First-principles data

In the lab, Be1 Li1 Sb1 (P63mc) shows a volume of 16.78 Å³/atom (diffraction). Be1 Li1 Sb1 [F-43m] was studied in r²SCAN+rVV10, where its mean atomic volume equals 16.8 Å³/atom.
Within r²SCAN, Ge2 Zr3 [P4/mbm] is found to have a mean atomic volume of 19.5 Å³/atom.
Sr2Bi2IBr [P4/nmm] was studied in rev-vdW-DF2, where its mean atomic volume equals 33.5 Å³/atom.
Ac1 Ag1 Bi2 [P4/nmm] was studied in r²SCAN+rVV10, where its mean atomic volume equals 30.0 Å³/atom.
La6 O12 Te1 [R-3] was studied in r²SCAN, where its mean atomic volume equals 16.2 Å³/atom.
Within r²SCAN+rVV10, K4PN3 [R3] is found to have a mean atomic volume of 19.8 Å³/atom.
Within r²SCAN+rVV10, Ag1 Au2 I3 [C2221] is found to have a mean atomic volume of 32.9 Å³/atom.
NaSbTe2 [C2/c] was studied in r²SCAN, where its mean atomic volume equals 33.4 Å³/atom.
Lu1 Sn1 Zn3 [I4mm] was studied in GGA-PBE, where its mean atomic volume equals 19.8 Å³/atom.
CeInNSe2 [P4/nmm] was studied in r²SCAN, where its mean atomic volume equals 21.9 Å³/atom.
Within GGA-PBE, CdPbBi2 [R-3m] is found to have a mean atomic volume of 32.2 Å³/atom.
Within r²SCAN+rVV10, Pt1 S1 Te1 [P3m1] is found to have a mean atomic volume of 21.0 Å³/atom.
H3 Ta1 Ti1 [Cmmm] was studied in r²SCAN, where its mean atomic volume equals 8.5 Å³/atom.
K1 Nb2 Re1 Se6 [P-6] was studied in r²SCAN+rVV10, where its mean atomic volume equals 25.4 Å³/atom.
TcP2 [Pnnm] was studied in r²SCAN, where its mean atomic volume equals 15.1 Å³/atom.
Within r²SCAN, Ag1 Cl4 Na3 [Pm-3m] is found to have a mean atomic volume of 21.8 Å³/atom.
Nb1 Te3 W2 [P21/m] was studied in r²SCAN+rVV10, where its mean atomic volume equals 27.4 Å³/atom.
RbAlH2F2 [P4/mmm] was studied in r²SCAN+rVV10, where its mean atomic volume equals 13.2 Å³/atom.
Na1 Nb3 O4 [P-4m2] was studied in r²SCAN, where its mean atomic volume equals 11.0 Å³/atom.
Au1 Br1 Cl2 [C2/m] was studied in rev-vdW-DF2, where its mean atomic volume equals 28.7 Å³/atom.
Ca1 Pd1 Sb1 [Pnma] was studied in GGA-PBE, where its mean atomic volume equals 23.1 Å³/atom.
Within r²SCAN, Ga6 S7 [P3m1] is found to have a mean atomic volume of 22.0 Å³/atom.
Experimentally, CaZnGe2O6 (C2/c) has a volume of 12.01 Å³/atom (298 K, diffraction). Within r²SCAN, CaZnGe2O6 [R3] is found to have a mean atomic volume of 11.8 Å³/atom.
Within r²SCAN, Mg1 O6 Si2 Zn1 [C2/c] is found to have a mean atomic volume of 10.9 Å³/atom.
Within GGA-PBEsol, Pd2 Si2 Sr1 [I4/mmm] is found to have a mean atomic volume of 18.1 Å³/atom.
In experiments on SbSeI (Pnma), the volume is 31.15 Å³/atom (diffraction). Within r²SCAN+rVV10, SbSeI (antimony selenide iodide) [Pnma] is found to have a mean atomic volume of 33.9 Å³/atom.
Within r²SCAN, Cd1 In1 Li1 Mg1 [F-43m] is found to have a mean atomic volume of 20.3 Å³/atom.
Within HSE, ThAg2As2 [R-3m] is found to have a mean atomic volume of 22.4 Å³/atom.
S1 Si1 Th1 [I4/mmm] was studied in r²SCAN, where its mean atomic volume equals 21.9 Å³/atom.
Within r²SCAN, ScSbTe [P4/nmm] is found to have a mean atomic volume of 25.6 Å³/atom.
Within HSE, B1 Be2 Cu1 S4 [I-4] is found to have a mean atomic volume of 14.3 Å³/atom.
Rb2AgInBr6 [Fm-3m] was studied in r²SCAN+rVV10, where its mean atomic volume equals 32.3 Å³/atom.